Computed values

| formula | symmetry | case | method | remark | result | expt. |
|---|---|---|---|---|---|---|
| HfNb4C3 | P6_3/mmc | point defect Zr_Hf, 16.7% Zr | r²SCAN | - | lattice constant a 3.152 Å; lattice constant c 25.57 Å; mean distance from the doped site to its 12 nearest neighbours 3.157 Å; change in volume per atom 0.125 % | - |
| Rb2MoOBr5 | I4mm | vanadium incorporated on the Mo sublattice, 1 in 4 | WC | - | net spin moment of the cell 3 μB; largest spin moment on one atom 0.801 μB | - |
| (010) InGa3PSb3 surface | P1 | 8.5 Å film | HSE | - | electron affinity 3.7 eV | - |
| Al2S3 | R-3c | - | PET-MAD-S 1.6 (machine-learned potential) | - | shear modulus (Hill average) 57.23 GPa; Young's modulus (Hill average) 145.9 GPa; elastic constant C11 192.0 GPa; elastic constant C12 73.74 GPa; elastic constant C13 61.87 GPa; elastic constant C33 191.0 GPa | - |
| Pb2Si5Ge3O18 | Pm | - | MACE-MPA-0 (machine-learned potential) | - | volume 13 Å³/atom | - |
| MoO2Cl2 | Cc | - | DFT-LDA | - | hole mass (harmonic mean over directions) 2.217 m_e | - |
| CsK2Br3 | P-3m1 | point defect S_Br (next to 6 K), 1 in 12 | r²SCAN | - | net spin moment of the cell 1 μB; largest spin moment on one atom 0.866 μB | - |
| L12 TiPt3 | Pm-3m | point defect Pb_Ti, 1 in 8 | HSE | doubtful | density of states within about 0.4 eV of the Fermi level 0.285 states/eV per atom | - |
| Sn4S3SeTe4 | P3m1 | point defect v_Te^{×} (site 1 of 4), 36-atom cell, from the pure elements | r2SCAN+D3(BJ) | doubtful: the cells may differ in a second way, such as a distortion that only some of them made, so their differences needn't come from the stated change | formation energy 0.5 eV | - |
| Sr2Fe3O3Se2 | Pbam | - | WC | - | density of states within about 0.4 eV of the Fermi level 0.517 states/eV per atom; spin polarisation near the Fermi level -66.58 %; largest spin moment on one atom 3.453 μB | ordered moment 3.38 μB (for Fe, 20 K, neutron powder diffraction) |
| (001) Rb2CdF4 surface | I4/mmm | 20.7 Å film | HSE | - | mean distance to the nearest neighbour 2.390 Å; distance between the film's outermost nuclei 18.39 Å; shortest distance between two atoms 2.194 Å | - |
| (10-11) Ti2Ni2Zn3 surface | R-3m | 10.7 Å film | GGA-PBEsol | - | surface energy 2.2 J/m2 | - |
| CaNi4Al8 | C2/m | - | r²SCAN | - | density of states within about 0.4 eV of the Fermi level 0.317 states/eV per atom | - |
| ScAgZrSe4 | Imma | point defect N_Se (next to 1 Ag, 2 Sc and 1 Zr), 1 in 32 | HSE | - | computed gap between filled and empty levels 0.000 eV | - |
| Fr3Cu3As2 | R-3m | Sn substituting for As, 1 in 8 | r2SCAN+D3(BJ) | - | substitution energy 1.7 eV | - |
| 2H-CuAlO2 | P63/mmc | Fe substituting for Al, 1 in 8 | GGA-PBEsol | - | substitution energy 5.2 eV | - |
| (100) Li2SnO3 surface | Cmc2_1 | 5.0 Å film | GGA-PBEsol | - | ionization energy 6.2 eV | - |
| (010) TiSi2C3 surface | Imm2 | 9.6 Å film | HSE03 | - | computed band gap 0.8 eV | - |
| (111) Fe2Rh6B surface | Fm-3m | 13.4 Å film | GGA-PBEsol | - | mean distance to the nearest neighbour 2.150 Å; distance between the film's outermost nuclei 11.14 Å; shortest distance between two atoms 1.983 Å | - |
| NaInGe | F-43m | - | GGA-PBEsol | - | density of states within about 0.4 eV of the Fermi level 0.108 states/eV per atom | - |
| TiCo | Pnma | point defect v_Co^{×}, 32-atom cell | HSE | - | density of states within about 0.4 eV of the Fermi level 0.585 states/eV per atom | - |
| InGa2As2Sb | I-4m2 | - | GGA-PBEsol | - | formation energy -0.2 eV/atom | - |
| Ta2Nb3Au | Cmmm | - | GGA-PBEsol | - | computed band gap 0.0 eV | - |
| TaIr | Pmma | point defect Mn_Ir (site 1 of 2), 1 in 12 | r2SCAN-L | - | density of states within about 0.4 eV of the Fermi level 0.816 states/eV per atom | - |
| (100) SrRh2SiAs surface | I4mm | 6.2 Å film | HSE | doubtful: it includes the strain energy of another functional's geometry | surface energy 1.2 J/m2 | - |
| V3PdCu | I4mm | - | optB86b-vdW | - | density of states within about 0.2 eV of the Fermi level 0.925 states/eV per atom | - |
| (100) Mn5ZnGa2 surface | I4/mmm | 9.4 Å film | HSE12 | doubtful | work function 4.3 eV | - |
| Mo3MnGa2C2 | P3m1 | point defect v_Mo^{×} (site 1 of 3), 32-atom cell, from the pure elements | MACE-MPA-0 (machine-learned potential) | - | formation energy 2.1 eV | - |
| Ti2Nb3Ru5 | C2/m | - | GGA-PBEsol | - | elastic Debye temperature 401.5 K | - |
| (10-10) W5Mo3 surface | R32 | 4.1 Å film | r²SCAN | - | work function 4.3 eV | - |
| AuAg14Bi | Amm2 | - | r²SCAN | - | lattice constant a 9.579 Å; lattice constant b 5.919 Å; lattice constant c 10.22 Å | - |
| Co3Cu4 | R-3m | - | r²SCAN | - | lattice constant a 2.482 Å; lattice constant c 44.34 Å | - |